Simulation summary

PdTi4S8 [C2/m] by DFT-r2SCAN → volume 18.5 Å³/atom
KAgF3 [Pnma] by DFT-r2SCAN → volume 16.1 Å³/atom; vs expt.: volume = 16.09 Å³/atom (293 K, diffraction)
CaPdAgIn [F-43m] by DFT-r2SCAN → volume 20.2 Å³/atom
Sc3ZnN [Pm-3m] by DFT-r2SCAN → volume 16.9 Å³/atom
Mn6RuIr [P4/m] by DFT-r2SCAN → volume 13.8 Å³/atom
SrP [P-62m] by r²SCAN+rVV10 → volume 28.1 Å³/atom; vs expt.: volume = 28.14 Å³/atom (diffraction)
La2Pt3Al5 [Cmc21] by DFT-r2SCAN → volume 19.4 Å³/atom
Sc2Mg3Ag [Pmm2] by DFT-r2SCAN → volume 22.0 Å³/atom
NaMnICl2 [P21/m] by r²SCAN+U+rVV10 → volume 32.1 Å³/atom
La2Cu3Ga2 [C2/m] by DFT-r2SCAN → volume 21.0 Å³/atom
KAsS3 [P2_1] by r²SCAN+rVV10 → volume 26.0 Å³/atom
RbAgZrSe2S [P2_1/m] by r²SCAN+rVV10 → volume 25.6 Å³/atom